Be2Ir4GaAl [#166], ε_biax = -1.6% in the (0001) plane
functional: r²SCAN
V/N: 12.1 Å^3/atom

Hg7S6Se [#44]
functional: PET-OMat-S (machine-learned potential)
lowest Γ-point phonon frequency excluding acoustic modes (imaginary reported as negative): 20.18 cm-1

GaInO3 [R-3]
functional: HSE06@PBE
calculated bandgap energy: 3.28 eV
measured: GaInO3 (β-Ga2O3 type, C2/m): band gap 3.3 eV (approximate)

HfTi2MoSi8 [#6]
functional: WC
density of states N(E) averaged over approximately E_F ± 0.4 eV: 0.436 states/eV per atom

MgZnPI [#156]
functional: r²SCANh
calculated minimum direct band gap: 1.866 eV

CaSrTi2O6 [Amm2], -3% biaxial strain in the (001) plane
functional: r²SCAN+D3(BJ)-ATM
E_strain: 26.60 meV atom⁻¹
average in-plane stress (σ_xx + σ_yy)/2 (tensile > 0): -12.60 GPa

S [P3221]
functional: PET-OMat-S (machine-learned potential)
V/N: 34.4 Å^3/atom
measured: S (Fddd): volume 26.15 Å³/atom (293 K, diffraction)

ZnAl [Fd-3m]
functional: rSCAN
remark: doubtful
density of states N(E) averaged over approximately E_F ± 0.2 eV: 0.343 states/eV per atom

Hf2S3Se [P3m1], +2.25% shear strain between [0001] and [11-20]
functional: LDA
remark: doubtful
electron effective mass m*: 0.56 m_e

ZrHfSe4 [Cmmm]
functional: GGA-PBE
crystallographic density D_x: 6.084 g/cm³
mean nearest-neighbour (NN) spacing: 2.641 angstrom
lattice constant a: 9.132 angstrom
lattice parameter b: 9.143 angstrom
lattice constant c: 3.828 angstrom
average nearest-neighbor distance at the 6-coordinate Zr site: 2.689 angstrom

hcp Cd
functional: GGA-PBE
product of resistivity and electron mean free path along the c direction: 10.27 10⁻¹⁶ Ω m²

GeHf2O6 [C222]
functional: vdW-DF-C09
electron effective mass m*: 0.62 m_e

Cs2Sr8Si3S5 [#42]
functional: MACE-MPA-0 (machine-learned potential)
V/N: 32.4 Å^3/atom

NdGdV2O6 [#123]
functional: MACE-MPA-0 (machine-learned potential)
elastic constant C44: 24.69 GPa

Mg2Pb [Fm-3m], +1% uniaxial strain along [110]
functional: GGA-PBE
lowest Γ-point phonon frequency excluding acoustic modes (imaginary reported as negative): 160.7 cm-1

Mg4H2O5 [#164], uniaxial strain ε = +1% along [1-100]
functional: PBE+D3(BJ)
E_strain: 0.612 meV atom⁻¹
uniaxial stress (tension positive): 2.319 GPa

Hg3Sb [#47], at 2 GPa
functional: PBE+D3(BJ)
density of states N(E) averaged over approximately E_F ± 0.2 eV: 0.424 states/eV per atom
avg. Fermi velocity v_F: 9.220 10⁵ m/s

alpha-quartz SiO2, uniaxial strain ε = +3% along [1-100]
functional: WC
V/N: 12.2 Å^3/atom
measured: unstrained SiO2 (P3221): volume 12.57 Å³/atom (diffraction)

LiBiPb2O6 [R3], -1.5% biaxial strain in the (0001) plane
functional: GGA-PBEsol
remark: doubtful
electron effective mass m*: 2.36 m_e

NaLaS2 [#166]
functional: GGA-PBEsol
calculated bandgap energy: 2.45 eV

Zr2CN [#15]
functional: LDA (VWN)
remark: doubtful: it includes the strain energy of another functional's geometry
energy relative to the ordered C2/m structure: -0.143 meV atom⁻¹

Ti2NbVN4 [C2/m]
functional: MACE-MPA-0 (machine-learned potential)
formation enthalpy: -1.38 eV/atom

W2Mo2S7Se [#156]
functional: PBE+D3(BJ)
hole effective mass (harmonic mean over directions): 0.829 m_e

Pb2GeSe3 [#164], ε_biax = -0.5% in the (10-10) plane
functional: GGA-PBEsol
V/N: 25.7 Å^3/atom

BaZrO2 [#160]
functional: GGA-PBE
V/N: 21.0 Å^3/atom

AuCuHg2Si2 [F222]
functional: GGA-PBEsol
formation enthalpy: 0.23 eV/atom

NbTi3C2Si2 [Pmm2]
functional: GGA-PBE
remark: doubtful: it includes the strain energy of another functional's geometry
formation enthalpy: -0.28 eV/atom

w-BAs
functional: GGA-PBE
V/N: 13.9 Å^3/atom
measured: BAs (F-43m): volume 13.63 Å³/atom (diffraction)

Sc2In3AlN6 [#38], uniaxial strain ε = -3% along [010]
functional: GGA-PBEsol
calculated minimum direct band gap: 1.610 eV

HfGeSi2O8 [#44], ε_biax = -1% in the (001) plane
functional: GGA-PBEsol
distance from silicon to the furthest atom in its first coordination sphere: 1.973 angstrom
strain perpendicular to the (001) plane: 0.617 %

Ge4SSe3 [#6]
functional: HSE06@PBE
calculated bandgap energy: 1.32 eV
measured: GeS0.25Se0.75 (alloy, Pnma): band gap 1.27 eV (nanostructure, diffuse reflectance)

BiSb3Se3Te3, two-dimensional structure, uniaxially strained in-plane by +3%, normal to a shortest lattice vector, remaining dimensions unchanged
functional: r²SCAN
remark: doubtful
valence band maximum below the vacuum level: 5.68 eV